{"compound": "Ce₃ZrO₈", "space_group": "C2/m", "method": "DFT (PBEsol)", "lattice constant a [Å]": 12.42, "lattice constant b [Å]": 3.772, "unit-cell edge length c [Å]": 6.512, "crystal density [g/cc]": 7.066, "mean nearest-neighbour distance [Å]": 2.253, "interaxial angle β in the conventional cell [degrees]": 99.90}
{"compound": "PtPdSi₂", "space_group": "Pmc2₁", "system": "+0.75% [010] uniaxial strain", "method": "DFT (PBE)", "lattice constant a [Å]": 3.538, "lattice constant b [Å]": 6.126, "unit-cell edge length c [Å]": 5.629, "crystal density [g/cc]": 9.737, "mean nearest-neighbour distance [Å]": 2.449, "min. Si–1NN distance [Å]": 2.429}
{"compound": "CsLiO", "space_group": "Cmcm", "method": "DFT (PBEsol)", "remark": "doubtful", "lattice constant a [Å]": 5.309, "lattice constant b [Å]": 10.79, "unit-cell edge length c [Å]": 5.300}
{"compound": "Ta₃Al₃C₅", "space_group": "P6₃/mmc", "system": "under 10 GPa", "method": "DFT (PBEsol)", "lattice constant a [Å]": 3.204, "unit-cell edge length c [Å]": 26.23, "crystal density [g/cc]": 9.739, "mean nearest-neighbour distance [Å]": 2.058, "min. C–1NN distance [Å]": 1.850, "longest C–X distance (X = first-shell neighbor) [Å]": 2.226}
{"compound": "VCoSi", "space_group": "Pnma", "system": "+0.5% (001) biaxial strain", "method": "DFT (PBE)", "lattice constant a [Å]": 5.987, "lattice constant b [Å]": 3.570, "unit-cell edge length c [Å]": 6.800, "crystal density [g/cc]": 6.305, "mean nearest-neighbour distance [Å]": 2.337, "min. Co–1NN distance [Å]": 2.247, "measured": "VCoSi (Pnma): a = 5.941 Å (powder, Guinier X-ray diffraction, on the paper's own axes)"}
{"compound": "ordered PbHf₀.₅Ti₀.₅O₃", "space_group": "P4mm", "method": "DFT (PBE)", "lattice constant a [Å]": 5.678, "unit-cell edge length c [Å]": 4.353, "crystal density [g/cc]": 8.716, "mean nearest-neighbour distance [Å]": 2.051}
{"compound": "ordered Mo₀.₂₅W₀.₇₅S₂", "space_group": "Imm2", "system": "-1% (010) biaxial strain", "method": "PBE+D3(BJ)", "lattice constant a [Å]": 3.121, "lattice constant b [Å]": 24.31, "unit-cell edge length c [Å]": 5.406, "crystal density [g/cc]": 7.319, "mean nearest-neighbour distance [Å]": 2.398, "min. Mo–1NN distance [Å]": 2.395}
{"compound": "K₂LiOs₂O₆", "space_group": "R-3", "system": "-1.6% [0001] uniaxial strain", "method": "DFT (PBE)", "lattice constant a [Å]": 5.456, "unit-cell edge length c [Å]": 18.11, "crystal density [g/cc]": 5.994, "mean nearest-neighbour distance [Å]": 2.159, "min. O–1NN distance [Å]": 2.002, "longest O–X distance (X = first-shell neighbor) [Å]": 2.009}
{"compound": "Ge₂SbAlSe₅", "space_group": "P3m1", "system": "under 1 GPa", "method": "rev-vdW-DF2", "lattice constant a [Å]": 3.890, "unit-cell edge length c [Å]": 15.71, "crystal density [g/cc]": 5.556, "mean nearest-neighbour distance [Å]": 2.699, "average first-shell bond length around the Se site [Å]": 2.781}
{"compound": "Ga₃PAsSb", "space_group": "P3m1", "system": "+0.75% (0001) biaxial strain", "method": "DFT (PBEsol)", "lattice constant a [Å]": 4.088, "unit-cell edge length c [Å]": 9.931, "crystal density [g/cc]": 5.047, "mean nearest-neighbour distance [Å]": 2.439, "min. Ga–1NN distance [Å]": 2.363, "longest Ga–X distance (X = first-shell neighbor) [Å]": 2.644}
{"compound": "ordered Si₀.₅Ge₀.₁₂₅Sn₀.₃₇₅", "space_group": "P2", "method": "DFT (PBEsol)", "lattice constant a [Å]": 5.848, "lattice constant b [Å]": 5.902, "unit-cell edge length c [Å]": 5.861, "crystal density [g/cc]": 4.442, "mean nearest-neighbour distance [Å]": 2.480, "interaxial angle β in the conventional cell [degrees]": 90.40}
{"compound": "greenockite (CdS)", "method": "DFT (PBEsol)", "lattice constant a [Å]": 4.124, "unit-cell edge length c [Å]": 6.710, "crystal density [g/cc]": 4.855, "mean nearest-neighbour distance [Å]": 2.521, "min. S–1NN distance [Å]": 2.521, "longest S–X distance (X = first-shell neighbor) [Å]": 2.527, "measured": "a = 4.135, c = 6.749 Å (hexagonal), density = 4.82 g/cm³ (hexagonal, 298 K)"}
{"compound": "2H-NbSe₂", "space_group": "P6₃/mmc", "method": "r²SCAN+D3(BJ)", "lattice constant a [Å]": 3.460, "unit-cell edge length c [Å]": 12.55, "crystal density [g/cc]": 6.401, "mean nearest-neighbour distance [Å]": 2.596, "min. Se–1NN distance [Å]": 2.596, "longest Se–X distance (X = first-shell neighbor) [Å]": 2.596, "measured": "a = 3.44 Å (2H (C27)), density = 6.25 g/cm³"}
{"compound": "ordered Mg₀.₅Zn₀.₅Te", "space_group": "P-4m2", "system": "+2% (001) biaxial strain", "method": "DFT (PBEsol)", "lattice constant a [Å]": 4.489, "unit-cell edge length c [Å]": 6.169, "crystal density [g/cc]": 4.608, "mean nearest-neighbour distance [Å]": 2.696, "min. Zn–1NN distance [Å]": 2.667, "longest Zn–X distance (X = first-shell neighbor) [Å]": 2.667}
{"compound": "Ga3AlSb2As2", "space_group": "Pmm2", "system": "+3% biaxial strain in the (100) plane", "method": "DFT (r2SCAN)", "lattice constant a [Å]": 4.129, "lattice constant b [Å]": 8.625, "unit-cell edge length c [Å]": 12.13, "crystal density [g/cc]": 4.839, "mean nearest-neighbour distance [Å]": 2.570, "min. Al–1NN distance [Å]": 2.505}
{"compound": "In₂SiGeO₇", "space_group": "Cm", "system": "+1.6% [001] uniaxial strain", "method": "DFT (PBEsol)", "lattice constant a [Å]": 6.571, "lattice constant b [Å]": 8.716, "unit-cell edge length c [Å]": 4.926, "crystal density [g/cc]": 5.325, "mean nearest-neighbour distance [Å]": 1.766, "min. O–1NN distance [Å]": 1.614}
{"compound": "InB₂P₃", "space_group": "R3", "system": "+1% (11-20) biaxial strain", "method": "DFT (PBE)", "lattice constant a [Å]": 6.146, "unit-cell edge length c [Å]": 18.21, "crystal density [g/cc]": 3.865, "mean nearest-neighbour distance [Å]": 2.079, "min. P–1NN distance [Å]": 1.919, "longest P–X distance (X = first-shell neighbor) [Å]": 2.537}
{"compound": "YScAl2N4", "space_group": "R-3m", "method": "DFT (PBEsol)", "lattice constant a [Å]": 3.103, "unit-cell edge length c [Å]": 60.53, "crystal density [g/cc]": 4.813, "mean nearest-neighbour distance [Å]": 2.164}
{"compound": "B7N6P", "space_group": "I-4m2", "method": "DFT (PBEsol)", "lattice constant a [Å]": 2.636, "unit-cell edge length c [Å]": 26.41, "crystal density [g/cc]": 3.450, "mean nearest-neighbour distance [Å]": 1.605, "min. B–1NN distance [Å]": 1.581, "longest B–X distance (X = first-shell neighbor) [Å]": 1.589}
{"compound": "TaReS₂Se₂", "space_group": "P3m1", "method": "PBE+D3(BJ)", "lattice constant a [Å]": 3.313, "unit-cell edge length c [Å]": 11.96, "crystal density [g/cc]": 8.609, "mean nearest-neighbour distance [Å]": 2.468}
{"compound": "RhCo4", "space_group": "R-3m", "system": "+1% uniaxial strain along [0001]", "method": "DFT (PBEsol)", "lattice constant a [Å]": 2.525, "unit-cell edge length c [Å]": 30.66, "crystal density [g/cc]": 9.963, "mean nearest-neighbour distance [Å]": 2.457, "min. Co–1NN distance [Å]": 2.440, "longest Co–X distance (X = first-shell neighbor) [Å]": 2.601}
{"compound": "AlVAs₂Br₂", "space_group": "I-4m2", "method": "DFT (PBEsol)", "remark": "doubtful", "lattice constant a [Å]": 4.970, "unit-cell edge length c [Å]": 10.70, "crystal density [g/cc]": 4.871, "mean nearest-neighbour distance [Å]": 2.488, "min. V–1NN distance [Å]": 2.488, "longest V–X distance (X = first-shell neighbor) [Å]": 2.562}
{"compound": "InNbC₂", "space_group": "P6₃mc", "method": "DFT (PBEsol)", "lattice constant a [Å]": 3.533, "unit-cell edge length c [Å]": 11.28, "crystal density [g/cc]": 6.312, "mean nearest-neighbour distance [Å]": 2.050, "min. C–1NN distance [Å]": 1.943, "longest C–X distance (X = first-shell neighbor) [Å]": 2.318}
{"compound": "K14Ni2O9", "space_group": "P1", "method": "PBE+U", "lattice constant a [Å]": 7.499, "lattice constant b [Å]": 7.507, "unit-cell edge length c [Å]": 10.69}
{"compound": "Ni2GeSi", "space_group": "P21/m", "system": "+1.2% biaxial strain in the (001) plane", "method": "DFT (PBEsol)", "lattice constant a [Å]": 5.291, "lattice constant b [Å]": 3.411, "unit-cell edge length c [Å]": 5.594, "crystal density [g/cc]": 7.173, "mean nearest-neighbour distance [Å]": 2.300, "min. Si–1NN distance [Å]": 2.274}
{"compound": "AgCuMn₂As₂", "space_group": "Pm", "system": "+0.75% [100] uniaxial strain", "method": "DFT (PBE)", "lattice constant a [Å]": 7.207, "lattice constant b [Å]": 3.618, "unit-cell edge length c [Å]": 7.901, "crystal density [g/cc]": 7.398, "mean nearest-neighbour distance [Å]": 2.498, "min. As–1NN distance [Å]": 2.413}
{"compound": "MgCo7O8", "space_group": "P3m1", "system": "-0.75% uniaxial strain along [0001]", "method": "DFT (PBE)", "remark": "not the ground state", "lattice constant a [Å]": 3.247, "unit-cell edge length c [Å]": 20.70, "crystal density [g/cc]": 4.963, "mean nearest-neighbour distance [Å]": 1.964, "min. Co–1NN distance [Å]": 1.955, "longest Co–X distance (X = first-shell neighbor) [Å]": 1.995}
{"compound": "Sr₂TiSnO₆", "space_group": "I4/m", "method": "DFT (PBE)", "lattice constant a [Å]": 5.655, "unit-cell edge length c [Å]": 8.117, "crystal density [g/cc]": 5.601, "mean nearest-neighbour distance [Å]": 2.117, "min. Ti–1NN distance [Å]": 1.977, "longest Ti–X distance (X = first-shell neighbor) [Å]": 1.979}
{"compound": "SnGeS2", "space_group": "Cm", "system": "-0.75% biaxial strain in the (001) plane", "method": "DFT-LDA", "lattice constant a [Å]": 6.713, "lattice constant b [Å]": 3.843, "unit-cell edge length c [Å]": 6.792, "crystal density [g/cc]": 5.118, "mean nearest-neighbour distance [Å]": 2.650, "longest S–X distance (X = first-shell neighbor) [Å]": 2.867}
{"compound": "Eu₂SmAl₁₁", "space_group": "Immm", "method": "PBE+U", "lattice constant a [Å]": 4.431, "lattice constant b [Å]": 10.09, "unit-cell edge length c [Å]": 12.92}
{"compound": "chalcopyrite BeSiN₂", "system": "-0.8% [001] uniaxial strain", "method": "DFT (PBEsol)", "lattice constant a [Å]": 4.061, "unit-cell edge length c [Å]": 8.065, "crystal density [g/cc]": 3.251, "mean nearest-neighbour distance [Å]": 1.750, "min. Be–1NN distance [Å]": 1.763, "longest Be–X distance (X = first-shell neighbor) [Å]": 1.763, "measured": "unstrained BeSiN2 (wurtzite, P63mc): density = 3.24 g/cm³ (calculated from lattice parameters, X-ray)"}
{"compound": "TiCrCl₆", "system": "two-dimensional crystal", "method": "DFT (PBEsol)", "lattice constant a [Å]": 6.088, "mean nearest-neighbour distance [Å]": 2.351, "vertical height h between the lowest and highest atoms [Å]": 2.702}